TiCrN2 (space group P-3m1), -0.5% biaxial strain in the (0001) plane; DFT-PBEsol; calculated electronic band gap 0.00 eV
Al$_5$Ta$_3$ (space group Pmmm), applied [010]–[100] shear of +3.6%; DFT-PBE; calculated electronic band gap 0.00 eV
ordered KTa$_{0.5}$Nb$_{0.5}$O$_3$ (space group Pm), -1.5% (001) biaxial strain; HSE06@PBE; calculated electronic band gap 3.58 eV [expt.: unstrained KTa0.5Nb0.5O3 (alloy): band gap 3.6 eV]
FeCo (space group Cmmm), +0.5% strain applied along the [001] axis; DFT-PBEsol; calculated electronic band gap 0.00 eV [expt.: unstrained FeCo (phase not stated): band gap 0 eV (metallic, no gap)]
MoSnO$_5$ (space group Pm); DFT-r2SCAN; calculated electronic band gap 0.83 eV
Fe2P-type Pt2Ge (space group P-62m), +2.25% uniaxial strain along [1-100]; revPBE; calculated electronic band gap 0.00 eV
δ-titanium hydride, P = 6 GPa; DFT-PBE; calculated electronic band gap 0.00 eV [expt.: TiH2 (Fm-3m) at ambient pressure: band gap 0 eV (metallic, no gap)]
AlCu (space group R-3m), +0.8% biaxial strain in the (10-10) plane; DFT-PBE; calculated electronic band gap 0.00 eV [expt.: unstrained AlCu (C2/m): band gap 0 eV (metallic, no gap)]
Sc$_2$Ge$_2$Se$_5$ (space group P-3m1); GW (G0W0 from PBEsol); calculated electronic band gap 1.07 eV
ordered Sn$_{0.5}$Ge$_{0.5}$Te (space group R-3m), +2% strain applied along the [11-20] axis; DFT-r2SCAN; calculated electronic band gap 0.00 eV
SnSSe, two-dimensional structure; DFT-HSE06; calculated electronic band gap 1.67 eV
Si$_8$Ge$_3$C$_3$Sn$_2$ (space group P3m1), +1% strain applied along the [0001] axis; DFT-PBE; calculated electronic band gap 0.00 eV
AlGa$_2$P$_3$ (space group I-4m2), +0.75% (001) biaxial strain; DFT-PBEsol; calculated electronic band gap 1.41 eV
InSi$_2$PO$_8$ (space group I-4m2); LAK; calculated electronic band gap 0.53 eV
Rb4Ca3CdCl12 (space group Im-3m); GLLB-SC; calculated electronic band gap 7.61 eV
Cr2I2ClBr3, sheet, -0.5% biaxial strain in its plane; DFT-PBE; calculated electronic band gap 1.35 eV
ordered GaP$_{0.5}$Sb$_{0.5}$ (space group P-4m2), +2.4% (001) biaxial strain; optB88-vdW; calculated electronic band gap 0.00 eV
ordered GeSe$_{0.375}$Te$_{0.625}$ (space group Cm), +3% biaxial (001) strain at constant perpendicular cell length; HSE06@PBE; calculated electronic band gap 0.53 eV
ordered Na$_{0.5}$Li$_{0.5}$GaSe$_2$ (space group C222$_1$), +1.5% strain applied along the [010] axis; B3LYP; calculated electronic band gap 3.16 eV
ideal beta-cristobalite GeO2 (space group Fd-3m); DFT-PBE; calculated electronic band gap 2.36 eV [expt.: GeO2 (rutile, P42/mnm): band gap 4.68 eV (10 K, optical absorption)]
beta-silicon nitride (space group P6$_3$/m), -2.25% (10-10) biaxial strain; HSE06@PBE; calculated electronic band gap 5.94 eV [expt.: unstrained Si3N4 (amorphous): band gap 5.0 eV (298 K)]
Na3As (space group Fm-3m); DFT-PBEsol; calculated electronic band gap 0.20 eV
ordered In$_{0.5}$Al$_{0.5}$As (space group P3m1), +3.6% strain applied along the [0001] axis; GLLB-SC; calculated electronic band gap 0.73 eV
Ti$_3$SrBa$_2$O$_9$ (space group P4mm), +3% (100) biaxial strain; DFT-PBEsol; calculated electronic band gap 1.83 eV